First-principles data

We ran rigid-ion Morse (force field) on tetragonal rutile tin dioxide and found that its volume is 12.0 Å³/atom. When it is measured, the volume is 11.92 Å³/atom (diffraction).
We ran r2SCAN+rVV10 on Ni$_{Ge}$ in cadmium germanium phosphide chalcopyrite (1 of 8 replaced) and found that its net spin moment of the cell is 2 μB and its largest spin moment on one atom is 0.830 μB.
We ran DD-RSH-CAM on V$_{In}^{0}$ in ordered In$_{0.25}$Al$_{0.75}$P (space group P$\bar{4}$m2) (64 atoms/cell) and found that its calculated widest gap near the Fermi level is 0.885 eV, its net spin moment of the cell is 1 μB and its largest spin moment on one atom is 0.097 μB.
When a (110)-oriented HfTi$_{2}$V$_{2}$N$_{5}$ surface (space group I4/mmm) (film 8.5 angstroms in thickness) is calculated with DFT-LDA, the calculated band gap is 0.00 eV.
When Al$_{Si}$ in Hf$_{6}$NiSi$_{2}$ (space group P$\bar{6}$2m) (1 of 6 replaced) is calculated with r2SCAN meta-GGA, the substitution energy is 1.00 eV.
When HfFeNi$_{4}$ (space group R3m) is calculated with DFT (PBEsol), the density of states within about 0.4 eV of the Fermi level is 0.966 states/eV per atom, the spin polarisation near the Fermi level is -49.20 %, the shear modulus (Hill average) is 90.38 GPa, the Young's modulus (Hill average) is 236.2 GPa, the highest zone-centre vibration of the computed cell is 408.4 cm⁻¹ and the largest spin moment on one atom is 2.399 μB.
We ran mTASK on MgLa$_{2}$Rh$_{4}$Si$_{3}$ (space group P$\bar{4}$m2) and found that its density of states within about 0.4 eV of the Fermi level is 0.508 states/eV per atom.
When RuRh2Ga3 (space group P-3m1) is calculated with r2SCAN meta-GGA, the density of states within about 0.4 eV of the Fermi level is 0.222 states/eV per atom.
We ran r2SCAN+D3(BJ)-ATM on Hg$_{Cd}$ (site 4 of 4) in ordered Cd$_{0.8}$Zn$_{0.2}$S$_{0.8}$Se$_{0.2}$ (space group Imm2) (1 of 12 replaced) and found that its calculated widest gap near the Fermi level is 1.346 eV and its calculated gap between filled and empty levels is 1.346 eV.
We ran HSE06 hybrid DFT on Mg substituting for Ti (13-fold site) in Ti3FeIr2 (space group P4/mmm) (16.7% Mg) and found that its density of states within about 0.4 eV of the Fermi level is 0.440 states/eV per atom.
When a (110)-oriented MnFe$_{2}$Ge surface (space group Fm$\bar{3}$m) (film 6.0 angstroms in thickness) is calculated with SevenNet-l3i5 (machine-learned potential), the surface energy is 1.43 J/m2.
We ran DFT (PBEsol) on a (100)-oriented La$_{3}$Si$_{2}$C$_{2}$ surface (space group I4/mmm) (film 9.5 angstroms in thickness) and found that its work function is 3.24 eV.
We ran r2SCAN meta-GGA on BeCd$_{3}$SeTe$_{3}$ (space group Cm) and found that its hole mass (harmonic mean over directions) is 0.312 m_e, its shear modulus (Hill average) is 16.93 GPa, its Young's modulus (Hill average) is 45.13 GPa, its Poisson's ratio (Hill average) is 0.333, its longitudinal speed of sound in a polycrystal is 3.486 km/s and its transverse speed of sound in a polycrystal is 1.745 km/s.
When Sn$_{i}^{0}$ in Ba$_{2}$ScSnO$_{6}$ (space group Fm$\bar{3}$m) (30 atoms/cell) is calculated with r2SCAN+SOC, the density of states within about 0.4 eV of the Fermi level is 0.059 states/eV per atom.
When Ca$_{2}$Mg$_{3}$Ga (space group R$\bar{3}$m) is calculated with HSE06 hybrid DFT, the formation energy is -0.20 eV/atom.
We ran rev-vdW-DF2 on Ti$_{Cr}^{0}$ in Ti$_{2}$Cr$_{2}$C$_{3}$N (space group R$\bar{3}$m) (32-atom cell, μ$_{i}$ = μ$_{i}$(pure element)) (remark: doubtful: it includes the strain energy of another functional's geometry) and found that its formation energy is -1.95 eV.
When PtCu6 (space group R-3m) is calculated with DFT (PBEsol), the density of states within about 0.2 eV of the Fermi level is 0.308 states/eV per atom, the elastic constant C11 is 290.7 GPa, the elastic constant C12 is 142.2 GPa, the elastic constant C13 is 111.0 GPa, the elastic constant C33 is 325.6 GPa and the elastic constant C44 is 35.14 GPa.
When BeHg$_{4}$Se$_{3}$TeS (space group C2) is calculated with B1WC, the calculated band gap is 0.39 eV.
When Fe$_{Cu}$ in Zr$_{3}$NiCu$_{2}$Al$_{3}$ (space group P31m) (1 of 6 replaced) is calculated with r2SCAN+rVV10, the density of states within about 0.4 eV of the Fermi level is 0.573 states/eV per atom.
When an atomically thin sheet of ordered HfS$_{0.2}$Se$_{1.8}$ (space group Cm) (1-layer slab) is calculated with r2SCAN+D3(BJ), the ionization potential is 5.96 eV.
We ran DFT (PBEsol) on Hf substituting for Cu in Cu2ZnSnSe4 (space group I-42m) (1 in 8) (remark: doubtful: the moment doesn't fit the electron count, so bands are partly filled on this k-mesh) and found that its net spin moment of the cell is 0.772 μB and its largest spin moment on one atom is 0.115 μB.
When Zn$_{Pt}$ in Cr3Si-type Ti$_{3}$Pt (1 of 8 replaced) is calculated with rVV10 (remark: doubtful: it includes the strain energy of another functional's geometry), the substitution energy is 1.99 eV.
We ran v2-sregTM on a (010) thin film of IrTe$_{5}$ (approximately 8 Å thick, with Se on the outermost Te sites) and found that its work function is 5.12 eV.
When Ga$_{Ti}^{0}$ in Ti$_{2}$RhPtGa$_{2}$ (space group P$\bar{6}$m2) (36 atoms/cell) is calculated with r2SCAN meta-GGA, the density of states within about 0.4 eV of the Fermi level is 0.582 states/eV per atom.
We ran r2SCAN+D3(BJ) on V$_{Cd}^{0}$ (site 2 of 2) in MgCd$_{2}$Zn$_{4}$O$_{7}$ (space group Cm) (42-atom cell, μ$_{i}$ = μ$_{i}$(pure element)) and found that its formation energy is 3.97 eV.
We ran DFT (PBEsol) on a neutral Sc-on-Ba antisite (site 1 of 2) in Ba3Sc2BiO9 (space group P-3m1) (30-atom cell, from the pure elements) and found that its formation energy is -1.67 eV.
We ran HSEsol on Ag substituting for Cu in Cu2ZnSnS4 (space group I-42m) (1 in 10) and found that its calculated widest gap near the Fermi level is 1.069 eV and its calculated gap between filled and empty levels is 1.069 eV.
We ran r2SCAN+SOC on a neutral Sc vacancy in ScHfN (space group P3m1) (27-atom cell) and found that its density of states within about 0.4 eV of the Fermi level is 0.660 states/eV per atom.
We ran r2SCAN+rVV10 on FeCoPI (space group Pmm2) and found that its formation energy is 0.10 eV/atom.
When Hf$_{2}$CrMn$_{3}$ (space group R$\bar{3}$m) is calculated with r2SCAN meta-GGA (remark: doubtful), the lattice constant a is 5.190 Å and the lattice constant c is 11.98 Å.
We ran MACE-MPA-0 (machine-learned potential) on Pt substituting for Pd in SrPdBi2O6 (space group R3) (1 in 4) and found that its substitution energy is -0.43 eV.
We ran r2SCAN meta-GGA on the (110) surface of antifluorite Li2S (space group Fm-3m) (4.0 Å film) (remark: doubtful) and found that its mean distance to the nearest neighbour is 2.360 Å and its shortest distance between two atoms is 2.360 Å.